Within r²SCAN, B1 cesium fluoride is found to have an incompressibility of 26 GPa. In experiments on it, the bulk modulus is 23.5 GPa (rock-salt).
Within PET-MAD-S 1.6 (machine-learned potential), chalcopyrite silver aluminium selenide (under biaxial strain of -1.5% in the (110) plane) is found to have a volume of 24.2 A^3/atom. When unstrained AgAlSe2 (I-42d) is measured, the volume is 23.83 Å³/atom (diffraction).
SnZn2GeO6 (R3) (under biaxial strain of -1.5% in the (0001) plane) was studied in HSE06@PBE, where its computed energy band gap equals 3.03 eV.
Ta2LiKO6 (R3) was studied in SevenNet-l3i5 (machine-learned potential), where its ΔHf equals -2.64 eV per atom.
WTiO4 (Cmmm) was studied in GGA-PBEsol (remark: doubtful: it includes the strain energy of another functional's geometry), where its ΔHf equals -2.50 eV per atom.
Within GGA-PBE, Cd3Mg2SeTe4 (Cm) (+1.5% axial strain in the [010] direction) is found to have a directional harmonic mean hole mass ⟨1/mh*⟩⁻¹ of 0.541 m_0, a strain-induced change in total energy of 0.849 meV per atom and a uniaxial stress (tension positive) of 0.566 GPa.
Within GGA-PBEsol, Sn2CSi (Pmm2) is found to have a ρ_calc of 5.764 g/cm³, an average nearest-neighbor distance of 2.168 angstrom, a length of lattice vector a of 3.204 angstrom, a cell length b of 4.206 angstrom, a unit-cell parameter c of 5.931 angstrom and a mean C-site bond distance (CN = 4) of 2.093 angstrom.
Al6Re (Cmcm) (+0.8% axial strain in the [100] direction) was studied in TPSS, where its electronic density of states near the Fermi level (within about 0.4 eV) equals 0.244 states/eV per atom.
TaSb2VO10 (Amm2) (under biaxial strain of +2.25% in the (010) plane) was studied in GGA-PBEsol (remark: doubtful), where its directional harmonic mean hole mass ⟨1/mh*⟩⁻¹ equals 5.234 m_0.
Within r2SCAN+D3(BJ), TiSSe (R3m) is found to have a computed minimum direct energy gap of 0.965 eV.
Within r²SCAN, AlAg2Li (Pm-3m) is found to have a ΔHf of -0.17 eV per atom.
Within GGA-PBEsol, ordered GeS0.5Te0.5 (Cm) (under biaxial strain of -3% in the (100) plane) is found to have a volume of 22.2 A^3/atom.
B4P2AsSb (Pmm2) (+1% uniaxial strain along [001]) was studied in MACE-MPA-0 (machine-learned potential), where its strain-induced change in total energy equals 0.575 meV per atom and its uniaxial stress (tension positive) equals 1.371 GPa.
CaMnAsBi (I4/mmm) (+4.5% biaxial strain in the (001) plane, other dimensions held) was studied in MACE-MPA-0 (machine-learned potential), where its strain-induced change in total energy equals 28.78 meV per atom and its average in-plane stress (tensile positive) equals 3.635 GPa.
Within PET-OMat-S+D3(BJ) (machine-learned potential), SnSSe (P3m1) (40% unlike-species pairs, P3m1 ordering) is found to have a volume of 24.2 A^3/atom.
A nanosheet of ordered W0.5Mo0.5S2 (isotropic in-plane strain of -0.5%) was studied in GFN1-xTB (tight binding) (remark: without LO-TO splitting), where its top zone-centre optical mode equals 436 cm-1.
AgAl3 (P4/mmm) was studied in GGA-PBE, where its lowest Γ-point phonon frequency excluding acoustic modes (imaginary reported as negative) equals 68.82 cm-1.
GaLaBaO4 (I4mm) (+3% axial strain in the [001] direction) was studied in GW (G₀W₀@PBE), where its computed energy band gap equals 4.42 eV.
GeTe (Ibam) was studied in rVV10, where its volume equals 37.3 A^3/atom. In experiments on GeTe (Fm-3m), the volume is 27.16 Å³/atom (diffraction).
VTiO4 (I-4m2) (+2.4% axial strain in the [001] direction) was studied in PET-OMat-S (machine-learned potential), where its volume equals 11.7 A^3/atom.
ordered Hf0.5Zr0.5O2 (Cmmm) (+1% axial strain in the [001] direction) was studied in rev-vdW-DF2, where its computed minimum direct energy gap equals 3.582 eV.
ordered In0.75Al0.25N (P-43m) was studied in HSE06@PBE, where its computed minimum direct energy gap equals 1.334 eV.
Within GFN1-xTB (tight binding), ordered GaAs0.75P0.25 (P-43m) is found to have an empirically estimated Vickers hardness of 4.893 GPa, a longitudinal sound velocity vl (polycrystalline) of 4.699 km s⁻¹, an isotropic aggregate VS of 2.625 km s⁻¹ and an elastic-constant Debye temperature TD of 303.3 K.
Within GGA-PBEsol, SnZr2HfO8 (Amm2) is found to have a volume of 11.2 A^3/atom.